{"compound": "Zr₃GeO₈", "space_group": "I4̄2m", "system": "lithium replacing zirconium (Li_Zr) (8-fold site), substitution level 1/6", "method": "DFT-PBEsol", "theoretical widest DOS gap near the Fermi level E_F [eV]": 3.638, "theoretical energy separation between the highest filled and lowest empty states [eV]": 0.000}
{"compound": "L12 MnPd3", "space_group": "Pm-3m", "system": "(111) surface, 11.1 Å film", "method": "DFT (LDA)", "total magnetic moment per atom [μ_B/atom]": 1.1}
{"compound": "Ti₄TaAl₅", "space_group": "P4/mmm", "system": "indium replacing aluminum (In_Al) (site 2 of 3), substitution level 1/20", "method": "DFT-PBEsol", "substitution energy E_sub [eV]": 0.7}
{"compound": "(010)-oriented NbRh surface", "space_group": "P2₁/m", "system": "11.4 Å thick film", "method": "hybrid DFT (HSE06)", "remark": "doubtful: it includes the strain energy of another functional's geometry", "E_surf [J/m^2]": 2.5}
{"compound": "Hf6InAl", "space_group": "P4/mmm", "system": "Cd substituting for Al, 1 in 4", "method": "hybrid DFT (HSE06)", "mean density of states in a window of roughly ±0.4 eV centred on E_F [states/eV per atom]": 0.671}
{"compound": "post-perovskite MgGeO3", "space_group": "Cmcm", "system": "Ni substituting for Ge, 1 in 6", "measured": "undoped MgGeO3 (Pbca): optical gap 5.68 eV (polycrystal, 295 K, diffuse reflectance)", "method": "hybrid DFT (HSE06)", "theoretical widest DOS gap near the Fermi level E_F [eV]": 2.867, "theoretical energy separation between the highest filled and lowest empty states [eV]": 2.867}
{"compound": "TiMo₃S₈", "space_group": "Pmm2", "system": "neutral vacancy on the sulfur sublattice (V_S) (site 1 of 4), 24 atoms per supercell, pure elements as reference", "method": "r²SCAN+D3(BJ)-ATM", "E_form [eV]": 2.5}
{"compound": "TaMo₂CrN₂", "space_group": "P4mm", "system": "tungsten replacing tantalum (W_Ta), substitution level 1/4", "method": "MS0", "remark": "doubtful: it includes the strain energy of another functional's geometry", "substitution energy E_sub [eV]": 2.1}
{"compound": "Mn7AsP3", "space_group": "P-6m2", "method": "DFT (r2SCAN)", "volume per atom [Å^3/atom]": 13}
{"compound": "CrSnO₄", "space_group": "I4̄m2", "method": "r²SCAN+rVV10", "total magnetic moment per atom [μ_B/atom]": 0.3}
{"compound": "Li₃OsO₄", "space_group": "C2/m", "method": "DFT (r2SCAN)", "remark": "not the ground state", "length of lattice vector a [Å]": 9.753, "b [Å]": 2.938, "cell parameter along the c axis [Å]": 5.055, "calculated density [g cm⁻³]": 6.454, "mean nearest-neighbour (NN) spacing [Å]": 1.978, "β angle of the conventional unit cell [degrees]": 102.3}
{"compound": "In3Sn", "space_group": "Pm-3m", "system": "(111) surface, 8.1 Å film", "method": "DFT-PBEsol", "remark": "doubtful", "WF [eV]": 4.0}
{"compound": "chalcopyrite CuGaS₂", "space_group": "I4̄2d", "measured": "band gap 2.5 eV (chalcopyrite, 298 K, direct)", "method": "HISS", "theoretical widest DOS gap near the Fermi level E_F [eV]": 2.725, "theoretical energy separation between the highest filled and lowest empty states [eV]": 2.725}
{"compound": "Ti4IrCo", "space_group": "P4/mmm", "method": "PET-OMat-S (machine-learned potential)", "C44 [GPa]": 78.70, "Poisson's ratio (Hill)": 0.295, "v_L (polycrystal) [km/s]": 5.569, "transverse elastic wave velocity in the polycrystal [km/s]": 3.004, "Debye characteristic temperature from elastic data [K]": 405.6}
{"compound": "LaY₅Bi₆", "space_group": "C2/m", "method": "DFT-PBEsol", "mean density of states in a window of roughly ±0.4 eV centred on E_F [states/eV per atom]": 0.180, "shear modulus (VRH average) [GPa]": 31.65, "E_Hill [GPa]": 80.35, "Poisson's ratio (Hill)": 0.269, "v_L (polycrystal) [km/s]": 3.505, "transverse elastic wave velocity in the polycrystal [km/s]": 1.970}
{"compound": "(110)-oriented MgAgCl₃ surface", "space_group": "P2₁/m", "system": "13.1 Å thick film", "method": "BEEF-vdW", "ionization potential (IP) [eV]": 7.0}
{"compound": "InPO₄", "space_group": "I4₁/amd", "system": "cadmium replacing indium (Cd_In), substitution level 1/6", "method": "DFT (r2SCAN)", "substitution energy E_sub [eV]": 3.3}
{"compound": "LaPdGa", "space_group": "P6̄m2", "system": "platinum replacing palladium (Pt_Pd), 8.33% Pt doping", "method": "DFT (r2SCAN)", "mean density of states in a window of roughly ±0.4 eV centred on E_F [states/eV per atom]": 0.704}
{"compound": "Zr4AlC2Sb", "space_group": "P-6m2", "system": "neutral C vacancy, 32-atom cell, from the pure elements", "method": "DFT-PBEsol", "E_form [eV]": 3.0}
{"compound": "Nb3In", "space_group": "P4/mmm", "system": "Sn substituting for In, 1 in 8", "method": "r²SCAN+SOC", "mean density of states in a window of roughly ±0.4 eV centred on E_F [states/eV per atom]": 0.624}
{"compound": "Hf₂Pt₂GaBi", "space_group": "I4̄2d", "method": "hybrid DFT (HSE06)", "theoretical band gap [eV]": 1.1}
{"compound": "In₅AlSb₆", "space_group": "P4̄m2", "method": "MS0", "theoretical energy separation between the highest filled and lowest empty states [eV]": 0.053}
{"compound": "YZnNiGe2", "space_group": "I-4m2", "system": "(100) surface, 6.0 Å film", "method": "DFT (r2SCAN)", "WF [eV]": 4.1}
{"compound": "(111)-oriented MnSb₂ surface", "space_group": "Pa3̄", "system": "7.5 Å thick film", "method": "DFT-PBEsol", "WF [eV]": 4.6}
{"compound": "Cs₂AgPbCl₆", "space_group": "Fm3̄m", "method": "hybrid DFT (HSE06)", "theoretical band gap [eV]": 0.0}
{"compound": "OsTlOCl₄", "space_group": "C2/m", "method": "hybrid DFT (HSE06)", "remark": "doubtful: it includes the strain energy of another functional's geometry", "enthalpy of formation [eV per atom]": -0.7}
{"compound": "Pb7SSe4Te2", "space_group": "C2/m", "system": "neutral Te vacancy, 42-atom cell", "method": "Hartree-Fock+SOC", "theoretical widest DOS gap near the Fermi level E_F [eV]": 3.736, "theoretical energy separation between the highest filled and lowest empty states [eV]": 3.736}
{"compound": "NbCoSi", "space_group": "P4/nmm", "system": "(001) surface, 12.3 Å film", "method": "DFT (r2SCAN)", "E_surf [J/m^2]": 2.5}
{"compound": "Hf₅ScRu₄Ga₂", "space_group": "I4/mmm", "method": "DFT-PBEsol", "bulk modulus B [GPa]": 166}
{"compound": "(101)-oriented Y₅Au₄Al surface", "space_group": "P4/mmm", "system": "3.5 Å thick film", "method": "hybrid DFT (HSE06)", "WF [eV]": 3.2}
{"compound": "Rh2ZnSn4", "space_group": "R-3m", "system": "(10-11) surface, 7.4 Å film", "method": "HSE12s", "mean density of states in a window of roughly ±0.2 eV centred on E_F [states/eV per atom]": 0.416}
{"compound": "K₂LaO₆I", "space_group": "Fm3̄m", "system": "neutral vacancy on the oxygen sublattice (V_O), supercell size: 40 atoms", "method": "hybrid DFT (HSE06)", "theoretical widest DOS gap near the Fermi level E_F [eV]": 2.974, "theoretical energy separation between the highest filled and lowest empty states [eV]": 2.974}